Calculated properties

Formula, Symmetry, Case, Method, Remark, Result, experiment
MgBeSe₂, I-42d, "arsenic dopant on a selenium site (AsSe), 1 in 16", r2SCAN meta-GGA, -, a-axis lattice constant 5.644 Å; c lattice constant 10.74 Å; mean distance between the dopant and its 2 nearest neighbours 2.235 Å; relative change in volume per atom 0.331 %, -
Fe₄Co, Fmmm, -, MACE-MPA-0 (machine-learned potential), -, ΔH_f -0.01 eV atom⁻¹, -
La₂Ni₂Ga, C2/c, -, MACE-MPA-0 (machine-learned potential), -, volume per atom 20.7 Å3/atom, -
alpha-PbO2-type germanium dioxide, -, "boron dopant on a germanium site (BGe), 1 in 8", GW (G0W0 from r2SCAN), -, computed largest gap near E_F 2.159 eV; computed gap between the highest occupied and lowest unoccupied levels 1.992 eV, "undoped GeO2 (rutile, P42/mnm): band gap 4.68 eV (10 K, optical absorption)"
fcc silver, -, "substitutional rhenium (ReAg), 1 in 27", PET-OMat-S (machine-learned potential), -, substitution energy E_sub 3.38 eV, -
VPd6Au2, C2/m, -, HSE06 hybrid DFT, doubtful: it includes the strain energy of another functional's geometry, ΔH_f -0.27 eV atom⁻¹, -
Hf₃S₂SeTe₃, P31m, -, rVV10, without LO-TO splitting, highest Γ-point phonon frequency 266 cm^-1, -
Ti₃Mo₂Pt (110), P4/mmm, 6.7 Å film, HISS, -, N(E) within ~0.2 eV of E_F 0.774 states/eV per atom, -